1. hexagonal MoSSe (No. 187): r2SCAN+rVV10 calculated width of the largest electronic gap close to E_F 0.653 eV, calculated energy gap between occupied and unoccupied states 0.653 eV; vs experiment: MoSSe (P3m1): band gap = 1.96 eV (film, 1 layer, 13 K, scanning tunnelling spectroscopy)
2. Bi2Te3 (R-3m), neutral Te vacancy (3-fold site), 35-atom cell: PBE+D4 calculated width of the largest electronic gap close to E_F 0.414 eV, calculated energy gap between occupied and unoccupied states 0.414 eV; vs experiment: undoped Bi2Te3 (R-3m): band gap = 0.15 eV (300 K)
3. hexagonal AlGa2N3 (No. 186), neutral vacancy on the gallium sublattice (site 2 of 2), 48-atom simulation cell: DFT (PBE) (remark: doubtful) calculated width of the largest electronic gap close to E_F 0.910 eV; vs experiment: AlGa2N3 (alloy, P63mc): band gap = 4.09 eV (film, photoluminescence peak)
4. tetragonal InRbS2 (No. 140), neutral vacancy on the sulfur sublattice, 32-atom simulation cell: r2SCAN+D3(BJ) calculated width of the largest electronic gap close to E_F 1.834 eV, calculated energy gap between occupied and unoccupied states 1.834 eV
5. Ta2NbVO10 (Pm), neutral Nb-on-Ta antisite (site 1 of 2), 28-atom cell: HSE06+D3(BJ) calculated width of the largest electronic gap close to E_F 2.837 eV, calculated energy gap between occupied and unoccupied states 2.837 eV
6. ThGeO4 (I41/amd), Ta substituting for Th, 1 in 6: PBE0 calculated width of the largest electronic gap close to E_F 3.505 eV, calculated energy gap between occupied and unoccupied states 2.495 eV, cell spin magnetic moment 1 μB
7. NaCoZr2F11 (C2/m): revTPSS calculated width of the largest electronic gap close to E_F 1.519 eV, calculated energy gap between occupied and unoccupied states 1.519 eV
8. chalcopyrite LiInTe2 (I-42d): PBE0@PBE calculated width of the largest electronic gap close to E_F 2.790 eV, calculated energy gap between occupied and unoccupied states 2.790 eV; vs experiment: band gap = 1.46 eV (chalcopyrite)